Compound, Symmetry, Case, Method, Remark, Result, experimental value
Cd5MgS5Se, P3m1, at 0.5 GPa, DFT (r2SCAN), -, a-axis length 4.157 Å; c 20.29 Å; ρ_calc 4.516 g/cm^3; ⟨dNN⟩ 2.533 Å; average Mg-site bond length (4 nearest neighbors) 2.512 Å, -
AlB5N3P3, Amm2, -, GFN1-xTB (tight binding), doubtful: the gap is so narrow that the bands may be crossed or inverted, calculated band gap 0.1 eV, -
AlBNAs, R3m, -, DFT (PBEsol), -, volume per atom 12 Å^3/atom, -
rhombohedral Nb5CN4, R-3m, at 5 GPa, DFT (r2SCAN), -, calculated band gap 0.0 eV, -
rhombohedral zinc silicon nitride, R-3m, +3.6% shear strain between [0001] and [11-20], DFT (r2SCAN), -, electron band mass 0.38 m0, -
orthorhombic Ba2FeVO6, Pmm2, -4.5% biaxial strain in the (100) plane, DFT (PBE), -, calculated band gap 0.0 eV, -
tetragonal Ba3ZrPb2O9, P4/mmm, -, MACE-MPA-0 (machine-learned potential), -, formation energy -2.3 eV/atom, -
cubic PtSb, Fm-3m, -, DFT (r2SCAN), -, volume per atom 21 Å^3/atom, PtSb (P63/mmc): volume = 20.20 Å³/atom (diffraction)
RhCo6Ni5, P3m1, -, optB88-vdW, -, net magnetization 1.1 μB per atom, -
orthorhombic Rb2Ni3S4, Fmmm, -, CHGNet 0.3.0 (machine-learned potential), -, volume per atom 23 Å^3/atom, -
tetragonal ZnSnO2, P4/nmm, -, r²SCAN+rVV10, -, direction-averaged hole mass mh (harmonic mean) 0.590 m0, -
rhombohedral GeBi2Te4, R-3m, +2% biaxial strain in the (0001) plane, GFN1-xTB (tight binding), -, strain energy Es 4.046 meV atom⁻¹; average of the two in-plane principal stresses (tension taken as positive) 1.093 GPa, -
Eu2SrGe3O9, C2/c, -, PBE+U, -, volume per atom 17 Å^3/atom, -
monoclinic ZrGe3O8, P2/c, P2/c order with 50% unlike pairs, DFT (PBEsol), -, ρ_calc 5.275 g/cm^3; ⟨dNN⟩ 1.911 Å; a-axis length 5.360 Å; unit-cell edge length b 10.76 Å; c 5.483 Å; cell angle beta (conventional cell) 119.5 °, -
rhombohedral LuScCl6, R3, -, PET-OMat-S+D3(BJ) (machine-learned potential), -, lowest optical phonon frequency at Γ (imaginary shown as negative) 64.88 cm-1, -
WS2, P63/mmc, +2% uniaxial strain along [11-20], r²SCAN+D3(BJ), -, volume per atom 18 Å^3/atom, unstrained WS2 (P63/mmc): volume = 17.68 Å³/atom (diffraction)
trigonal Ag2BaMgP2O8, P-3m1, -, DFT (LDA), doubtful: it includes the strain energy of another functional's geometry, formation energy -2.3 eV/atom, -
hexagonal ordered GaSe0.5S0.5, P-6m2, "-2.4% uniaxial strain along [11-20], other dimensions held", PBE+D3(BJ), -, calculated band gap 1.2 eV, -
orthorhombic TiVO4, Cmmm, -1.2% biaxial strain in the (100) plane, DFT (PBEsol), -, density of electronic states g(E) within roughly 0.2 eV on either side of the Fermi level 0.446 states/eV per atom; spin polarisation near the Fermi level 95.09 %; largest local magnetic moment (spin contribution) 0.909 μB; strain energy Es 5.939 meV atom⁻¹; average of the two in-plane principal stresses (tension taken as positive) -7.686 GPa, -
B3P2As, P3m1, -, PBE0@PBE, -, calculated min. direct gap 4.164 eV, -
GeSb2Se2Te2, -, "nanosheet, +1.2% biaxial strain in its plane", GLLB-SC, -, calculated band gap 0.8 eV, -
trigonal Ni2NBr, P3m1, -, DFT (LDA), -, volume per atom 13 Å^3/atom, -
rock salt silver chloride, -, +0.75% uniaxial strain along [110], DFT (PBEsol), -, ρ_calc 5.894 g/cm^3; ⟨dNN⟩ 2.719 Å; minimum first-shell distance around Cl 2.719 Å; distance from Cl to its farthest first-shell neighbor 2.725 Å; mean lateral strain ε_lat -0.344 %, "unstrained AgCl (cerargyrite, Fm-3m): density = 5.56 g/cm³ (given as specific gravity)"
orthorhombic NbRh, Pmma, -, AM05, -, density of electronic states g(E) within roughly 0.2 eV on either side of the Fermi level 1.022 states/eV per atom; average Fermi velocity 3.989 10⁵ m/s, -
trigonal ordered Hg0.5Zn0.5S0.5Se0.5, P3m1, -, Stillinger-Weber (force field), -, volume per atom 24 Å^3/atom, -
hexagonal HfNb2Mo3N6, P-6m2, P-6m2 order with 17% unlike pairs, PET-OMAD-S (machine-learned potential), -, volume per atom 10 Å^3/atom, -
Ba3SrSi8, R32, +0.8% biaxial strain in the (11-20) plane, DFT (PBEsol), -, volume per atom 24 Å^3/atom, -
trigonal ordered In0.75Al0.25P0.875As0.125, P3m1, -, DFT (LDA), doubtful: it includes the strain energy of another functional's geometry, formation energy -0.3 eV/atom, -
γ-indium monoselenide, -, -, WC, -, calculated band gap 0.2 eV, "band gap = 1.26 eV (γ, single crystal, 300 K, direct)"
FeB-type HfSi, Pnma, +1% uniaxial strain along [100], DFT (PBEsol), -, density of electronic states g(E) within roughly 0.2 eV on either side of the Fermi level 0.228 states/eV per atom, -
orthorhombic ordered Sn0.5Ge0.5O2, Cmmm, -1.2% uniaxial strain along [010], rigid-ion Morse (force field), without LO-TO splitting, maximum zone-center phonon frequency (no LO-TO splitting) 933 cm-1, -
tetragonal SrGa2TiO6, P4/mmm, -, DFT (LDA), -, calculated min. direct gap 0.796 eV, -